Calculated properties

InBr2I (P-1) (at 2 GPa) was studied in r2SCAN+D3(BJ), where its volume equals 32.4 A^3/atom. Within rVV10, HgSbP (Cm) (+1.6% uniaxial strain along [010]) is found to have a volume of 29.2 A^3/atom. Within MS2, Mg2Y (Fd-3m) is found to have a volume of 25.8 A^3/atom. In the lab, Mg2Y (P63/mmc) shows a volume of 25.47 Å³/atom (diffraction). Within r2SCAN, MgPt2Zn (P4/mmm) is found to have a volume of 14.7 A^3/atom.